Computed values

| crystal | symmetry | theory | result | experiment |
|---|---|---|---|---|
| β-MgPd3 | Pm-3m | r²SCAN | density 9.39 g/cm³; energy above competing phases 8 meV/atom; cohesive energy 3.96 eV/atom; states at Fermi level 0.92 per eV per atom | - |
| triclinic Zn8Ge8Te8SO47 | P1 | PBE0 | net moment 0.0 μB per atom | - |
| NaBa4B10O18ClF2 | P21/c | r²SCAN | bulk modulus 79 GPa | - |
| ZrSbH | P-6m2 | r²SCAN | density 7.22 g/cm³; energy above competing phases -103 meV/atom; cohesive energy 4.27 eV/atom; states at Fermi level 0.00 per eV per atom | - |
| monoclinic Cd3TeO6 | P21/c | HSE06 | calculated least direct gap 2.44 eV; calculated band gap with spin-orbit coupling 2.44 eV | - |
| orthorhombic Ni5NaAs3 | Cmcm | r²SCAN | elongation of the equilibrium shape 1.11; flatness of the equilibrium shape 1.05; share of the equilibrium shape on its main form of face 19 %; mean surface energy of the equilibrium shape 1.148 J/m²; formation energy of a 5 nm particle -0.232 eV per atom; sphericity of the equilibrium shape 0.96 | - |
| La4Sn2Sb | I-42d | r²SCAN | volume 34 Å³ per atom | - |
| perovskite VHoO3 | - | HSE06 | volume 11 Å³ per atom | volume 11.35 Å³/atom (diffraction) |